[PBE] Ta₂MoGeSi₅ [Cm]: density of electronic states g(E) within roughly 0.2 eV on either side of the Fermi level = 0.239 states/eV per atom
[r2SCAN+rVV10] B2 CoTi [Pm-3m]: density of electronic states g(E) within roughly 0.2 eV on either side of the Fermi level = 0.608 states/eV per atom, avg. Fermi velocity vF = 4.142 10⁵ m/s, spin polarisation near the Fermi level = 67.57 %, shear modulus (VRH average) = 91.23 GPa, E_VRH = 231.0 GPa, stiffness matrix element C11 = 283.5 GPa; vs experimental value: shear modulus = 54 GPa, Young's modulus = 143 GPa, C11 = 203 GPa (rectangular parallelepiped resonance)